Crystal & Space group & System & Theory & Remark & Result & observed \\
\hline
CsCl-type AuLu & - & - & GGA-PBEsol & - & density of states within about 0.2 eV of the Fermi level 0.492 states/eV per atom; mean Fermi velocity 7.080 10⁵ m/s & - \\
vanadium sulfide (VS$_2$) & - & nanosheet, on the lattice of NbS2 & BLYP & - & electron affinity 5.62 eV & - \\
YSc2InN4 & I4/mmm & - & GGA-PBEsol & - & lowest optical phonon at the zone centre (negative if imaginary) 115.9 cm⁻¹ & - \\
Ta2NbN3 & P-6 & on the lattice of Ta2VN3 & GGA-PBE & - & density of states within about 0.2 eV of the Fermi level 0.091 states/eV per atom & - \\
ZnZrH6 & R-3m & at 20 GPa & revPBE & doubtful & density of states within about 0.2 eV of the Fermi level 0.041 states/eV per atom & - \\
cadmium nickel chloride (CdNiCl$_4$) & - & nanosheet & HSE & - & net moment 0.33 μB/atom & - \\
cubic cesium potassium chromium fluoride (CsKCrF$_6$) & No. 216 & - & CHGNet 0.3.0 (machine-learned potential) & - & volume 19.2 Å³/atom & - \\
Ti5V2C2N5 & R3m & - & rev-vdW-DF2 & - & density of states within about 0.4 eV of the Fermi level 0.453 states/eV per atom & - \\
Si2N2O & Cmc21 & +1% biaxial strain in the (100) plane & WC & - & theoretical band gap 5.00 eV & - \\
rhombohedral B$_6$C$_6$CaLu & No. 160 & - & PET-OMat-S (machine-learned potential) & doubtful: it relaxed to a cell whose proportions differ from the given one's by over 8% & lowest optical phonon at the zone centre (negative if imaginary) 69.44 cm⁻¹ & - \\
aluminium trichloride & C2/m & pressurized to 1 GPa & MACE-MPA-0+D3(BJ) (machine-learned potential) & - & volume 21.8 Å³/atom & AlCl3 (C2/m) at ambient pressure: volume 22.09 Å³/atom (diffraction) \\
wurtzite InSb & P63mc & +3.6% biaxial strain in the (11-20) plane & GGA-PBE & - & volume 37.9 Å³/atom & unstrained InSb (F-43m): volume 33.85 Å³/atom (diffraction) \\
rhombohedral hafnium tungsten antimonide (Hf$_3$W$_3$Sb$_2$) & No. 155 & on the lattice of Ti3W3Sb2 & GGA-PBE & - & density of states within about 0.2 eV of the Fermi level 0.395 states/eV per atom & - \\
GaAlN2 & P3m1 & +0.8% biaxial strain in the (0001) plane & PET-OMat-S (machine-learned potential) & - & energy relative to the unstrained cell 1.914 meV/atom; mean in-plane stress, positive in tension 3.323 GPa & - \\
orthorhombic lead zirconium titanium oxide (Pb$_2$ZrTiO$_6$) & No. 25 & +1% biaxial strain in the (010) plane & PET-OMAD-S+D3(BJ) (machine-learned potential) & - & energy relative to the unstrained cell 1.766 meV/atom; mean in-plane stress, positive in tension 2.069 GPa & - \\
B2 CuPd & No. 221 & - & GGA-PBEsol & - & mean Fermi velocity 3.609 10⁵ m/s; Drude plasma energy (mean over directions) 5.668 eV; resistivity times mean free path, ρλ (mean over directions) 9.373 10⁻¹⁶ Ω m² & - \\
monoclinic magnesium zinc oxide (Mg$_2$ZnO$_3$) & No. 15 & - & GGA-PBE & - & density 4.580 g/cm³; mean distance to the nearest neighbour 2.119 Å; lattice constant a 5.245 Å; lattice constant b 9.064 Å; lattice constant c 5.249 Å; β of the conventional cell 109.7 ° & - \\
Li2InHg & Fm-3m & at 2 GPa & GGA-PBEsol & - & theoretical band gap 0.00 eV & - \\
tetragonal barium tantalum titanium oxide (Ba$_3$TaTi$_2$O$_9$) & No. 123 & - & SevenNet-l3i5 (machine-learned potential) & - & volume 13.6 Å³/atom & - \\
orthorhombic BrCsGeI$_2$ & No. 47 & +2% biaxial strain in the (001) plane, other dimensions held & PET-OMAD-S (machine-learned potential) & - & lowest optical phonon at the zone centre (negative if imaginary) -111.1 cm⁻¹ & - \\
monoclinic C$_2$Hf$_3$N$_3$Zr$_2$ & No. 8 & - & GGA-PBE & - & shortest distance from Zr to its first shell of neighbours 2.286 Å; longest distance from Zr to its first shell of neighbours 2.353 Å & - \\
monoclinic aluminum niobium oxide (AlNbO$_4$) & No. 13 & - & SevenNet-l3i5 (machine-learned potential) & - & shear modulus (Hill average) 67.67 GPa; Young's modulus (Hill average) 182.0 GPa; Poisson's ratio (Hill average) 0.345; longitudinal speed of sound in a polycrystal 7.644 km/s; transverse speed of sound in a polycrystal 3.722 km/s; elastic Debye temperature 570.0 K & - \\
orthorhombic Al$_3$As$_2$P & No. 36 & +1.5% uniaxial strain along [010] & GGA-PBEsol & - & mean electron mass 0.31 m_e & - \\
rutile F$_2$Mg & No. 136 & - & GGA-PBE & - & mean electron mass 0.53 m_e & - \\
alpha-MnS & No. 225 & - & GGA-PBE & not the ground state & density of states within about 0.2 eV of the Fermi level 0.539 states/eV per atom; mean Fermi velocity 5.597 10⁵ m/s; spin polarisation near the Fermi level -7.31 %; largest spin moment on one atom 3.948 μB & ordered moment 4.54 μB (for Mn, at 4.2 K, by neutron diffraction) \\
orthorhombic dysprosium samarium manganese carbide (Dy$_2$Sm$_2$Mn$_{13}$C$_4$) & No. 65 & - & GGA-PBE & - & energy of formation 0.07 eV/atom & - \\
trigonal calcium manganese antimonide (CaMn$_2$Sb$_2$) & No. 164 & at 2 GPa & GGA-PBE & - & lattice constant a 4.394 Å; lattice constant c 7.365 Å; density 5.306 g/cm³; mean distance to the nearest neighbour 2.731 Å; shortest distance from Mn to its first shell of neighbours 2.624 Å; longest distance from Mn to its first shell of neighbours 3.025 Å & CaMn2Sb2 (P-3m1) at ambient pressure: a = 4.536, c = 7.493 Å (single crystal, single-crystal XRD) \\
hexagonal strontium aluminum nitride (Sr$_3$AlN$_3$) & No. 176 & - & GGA-PBE & doubtful: it includes the strain energy of another functional's geometry & energy of formation -1.03 eV/atom & - \\
trigonal Ga$_3$InS$_2$Se$_2$ & No. 156 & at 6 GPa & GW (G0W0@PBE) & - & theoretical band gap 1.47 eV & - \\
rhombohedral Al$_2$AsSb & No. 160 & -4.5% uniaxial strain along [0001] & GGA-PBEsol & - & lowest optical phonon at the zone centre (negative if imaginary) 49.02 cm⁻¹ & - \\
trigonal molybdenum ruthenium platinum silicide (Mo$_3$RuPt$_2$Si$_3$) & No. 156 & - & GGA-PBEsol & - & density of states within about 0.2 eV of the Fermi level 0.400 states/eV per atom & - \\
hexagonal Ti$_2$Sn intermetallic & No. 194 & at 10 GPa & GGA-PBEsol & - & change in volume -6.591 % & - \\